Calculated properties

Crystal	Space group	System	Functional	Remark	Result	measured
Cr₄GeC₂As	P6̄m2	-	DFT (r2SCAN)	-	average volume per atom 11.9 A^3/atom	-
intermetallic Fe₂Pt	C2/m	-	DFT-PBEsol	-	density 13.15 g cm⁻³; average nearest-neighbor distance 2.503 Å; cell parameter a 8.990 Å; cell length b 2.783 Å; c 6.627 Å; cell angle beta (conventional cell) 110.8 °	-
zinc manganese chromium oxide (ZnMn₂CrO₆)	R3	(0001) plane strained biaxially by +1.5%, remaining dimensions unchanged	DFT-PBEsol	doubtful: the average over energy may be far from the value at the Fermi level itself, and can even change the other way	electronic density of states near the Fermi level (within about 0.2 eV) 0.262 states/eV per atom; spin polarization P close to the Fermi level 96.06 %	-
lithium manganese iodide (LiMnI₄)	P2/m	-	r²SCAN+rVV10	-	average volume per atom 31.9 A^3/atom	-
As₂S₂Se	R3̄m	(0001) in-plane biaxial strain of +1.5%	SOGGA	-	hole effective mass mh* harmonically averaged over directions 0.596 mₑ	-
intermetallic UNi₄In	F4̄3m	uniaxial strain ∥ [110]: +1.5%	DFT (r2SCAN)	-	magnetic moment 0.28 Bohr magnetons per atom	-
SrMg2P2O8	R-3	on the lattice of SrMg2As2O8	HSE06+BSE	-	binding energy of the lowest zero-momentum exciton 0.957 eV; refractive index at 589 nm including excitonic effects 1.669	-
CoNi5Al2	I4/mmm	-	DFT (r2SCAN)	-	enthalpy of formation -0.37 eV per atom	-
Ag₃ScAs₂O₈	C2/m	-	DD-PBE0	-	calculated E_gap 3.09 eV	-
silicon(IV) oxide	P2₁/c	(100) in-plane biaxial strain of -2.25%	DFT (r2SCAN)	without LO-TO splitting	top zone-centre optical mode 1274 cm⁻¹	unstrained SiO2 (rutile (stishovite), P42/mnm): highest zone-centre phonon = 967 cm⁻¹ (Raman scattering)
Ag3GeS4	Pmn21	+2% uniaxial strain along [001]	DFT (r2SCAN)	-	maximum distance from Ge to its first-shell neighbors 2.238 Å; average lateral strain -0.848 %	-
zirconium platinum germanide (ZrPtGe₄)	P2/m	-	DFT-PBEsol	-	cell parameter a 5.011 Å; cell length b 3.029 Å; c 7.141 Å; density 8.838 g cm⁻³; average nearest-neighbor distance 2.597 Å; cell angle beta (conventional cell) 90.09 °	-
intermetallic Cu₄AgAl₅	P4/mmm	uniaxial strain ∥ [110]: -2.4%	DFT-PBEsol	doubtful: the k-mesh, or the interpolation on it, may be too coarse	energy relative to the unstrained structure 2.945 meV atom⁻¹; applied uniaxial stress (σ > 0 for tension) -2.451 GPa	-
Sc4Co2PdZn	R-3m	spins alternating (10-10) planes	vdW-DF2	-	electronic density of states near the Fermi level (within about 0.4 eV) 0.700 states/eV per atom; maximum local spin moment 0.000 Bohr magnetons	-
intermetallic CdFeIr₂	Fm3̄m	-	PET-OMat-S (machine-learned potential)	-	enthalpy of formation 0.25 eV per atom	-
ScBiFe2O6	R3	spins alternating (0001) planes	DFT (r2SCAN)	-	magnetic moment 0.00 Bohr magnetons per atom	-
magnesium mercury tin arsenide (MgHgSn₂As₄)	I4̄	-	GAM	-	elastic constant C44 29.69 GPa; Poisson's ratio (Voigt–Reuss–Hill average) 0.259; polycrystalline longitudinal sound velocity 3.631 km/s; isotropic aggregate VS 2.070 km/s; elastic-constant Debye temperature TD 219.4 K	-
titanium molybdenum germanide (TiMo₄Ge₃)	I4/mmm	fixed TiRu₄Ge₃ cell	DFT-PBEsol	-	electronic density of states near the Fermi level (within about 0.2 eV) 0.915 states/eV per atom; isotropic shear modulus μ (Hill approximation) 74.09 GPa; E_VRH 205.4 GPa; elastic constant C11 469.0 GPa; elastic constant C12 145.2 GPa; elastic constant C13 286.5 GPa	-
titanium palladium silicide (TiPdSi)	P4/nmm	-	TPSS	-	calculated E_gap 0.00 eV	-
lead silicide (PbSi₃)	Pmmn	fixed SnSi₃ cell	DFT (r2SCAN)	-	electronic density of states near the Fermi level (within about 0.2 eV) 0.021 states/eV per atom	-
delta-Al3Ni2	P-3m1	-	DFT (LDA)	-	electronic density of states near the Fermi level (within about 0.2 eV) 0.263 states/eV per atom	-
magnesium methanide	Fm3̄m	(001) in-plane biaxial strain of -1.5%	hybrid DFT (HSE06)	-	calculated smallest direct gap 2.556 eV; hole effective mass mh* harmonically averaged over directions 0.638 mₑ; energy relative to the unstrained structure 5.824 meV atom⁻¹; mean in-plane stress (negative in compression) -4.870 GPa	-
HfZr7	Immm	-	OFR2	-	electronic density of states near the Fermi level (within about 0.2 eV) 1.053 states/eV per atom	-
europium strontium titanium oxide (EuSrTi₂O₆)	I4̄2m	-	mBEEF	-	magnetic moment 0.70 Bohr magnetons per atom	-